DFT results

* Rb2PdF5 in P4/mmm, at 5 GPa: PET-MAD-S 1.6 (machine-learned potential) (remark: without LO-TO splitting) highest Γ-point phonon frequency 574 cm^-1
* Na2AcScSe4 in P2/m: HSE06 computed E_g 2.58 eV
* TaGeSi in P4/mmm: optB88-vdW (remark: doubtful: it includes the strain energy of another functional's geometry) formation energy per atom -0.08 eV/atom
* Tl2O2ClI in Pmm2: rVV10 electronic density of states near the Fermi level (within about 0.2 eV) 0.177 states/eV per atom, Hill-averaged shear modulus G_H 13.18 GPa, Young's modulus (Voigt–Reuss–Hill average) 34.90 GPa, Poisson's ratio (Voigt–Reuss–Hill average) 0.325
* indium gallium aluminum phosphide In2GaAlP4 in R3m: AM05 formation energy per atom -0.31 eV/atom
* CaCu5-type SrPt5: r²SCAN ρ(300 K) 17.2 μΩ-cm
* scandium gallium aluminum antimonide ScGa4AlSb6 in P3m1: r2SCAN+D3(BJ)+SOC V/N 29.6 Å³ per atom
* titanium silver nickel boride Ti2Ag4Ni2B in I4/mmm, at the lattice parameters of Ti2Rh4Ni2B: HISS net spin moment 0.45 μ_B/atom
* magnesium hexafluorostannate in Fm-3m: MS1 electron effective mass m* 0.62 m0
* ordered BaSe0.25Te0.75 in Pmmm, under 3 GPa pressure: r²SCAN lattice parameter a 4.786 angstrom, unit-cell edge length b 6.794 angstrom, unit-cell parameter c 9.607 angstrom, D_calc 5.375 g/cc, mean nearest-neighbour (NN) spacing 3.356 angstrom, min. Ba–1NN distance 3.304 angstrom
* D03 Fe3Ge, biaxially strained by +1% in the (110) plane: r²SCAN V/N 12.0 Å³ per atom [measured: unstrained Fe3Ge (P63/mmc): volume = 12.21 Å³/atom (diffraction)]
* tantalum molybdenum nitride TaMo2N3 in R32: PET-MAD-S 1.6 (machine-learned potential) transverse acoustic velocity v_T in polycrystalline form 3.266 km/s, Debye temperature (elastic) 497.6 K